DFT results

## Ni<sub>2</sub>GeP<sub>5</sub> [C2/m]
r2SCAN results
atomic volume: 15.2 Å^3/atom

## MgRh<sub>2</sub>Zn [Fm-3m]
r2SCAN results
atomic volume: 13.9 Å^3/atom

## H2O [I41md]
r2SCAN results
atomic volume: 10.1 Å^3/atom
observed: H2O (R-3): volume 8.45 Å³/atom (diffraction)

## ScPd<sub>3</sub>Be [Pm-3m]
r2SCAN results
atomic volume: 15.2 Å^3/atom

## PaIr2BeB [I4mm]
r2SCAN results
atomic volume: 14.1 Å^3/atom

## KCdScTe<sub>3</sub> [Cmmm]
r2SCAN results
atomic volume: 34.1 Å^3/atom

## Mg6NiZn2 [P-62m], no spin
r2SCAN results
atomic volume: 18.2 Å^3/atom

## YPd3H [Pm-3m]
r2SCAN results
atomic volume: 14.2 Å^3/atom